When BaHfPb2O6 (space group F-43m) is calculated with MACE-MPA-0 (machine-learned potential), the volume is 15 Å³/atom. When La2MnPt3As4 (space group P-4m2) (spins ferromagnetic) is calculated with SCAN+rVV10, the magnetic moment is 0.4 μB/atom. We ran MACE-MPA-0 (machine-learned potential) on BaLaNO (space group R3m, no. 160) ((0001)-plane biaxial strain: -0.8%) and found that its volume is 20 Å³/atom. When Ga$_{5}$PAs$_{4}$ (space group Imm2, no. 44) ((001)-plane biaxial strain: +3%) is calculated with HSE06@PBE, the calculated band gap is 1.0 eV. When unstrained Ga5PAs4 (alloy, F-43m) is measured, the band gap is 1.62 eV (300 K).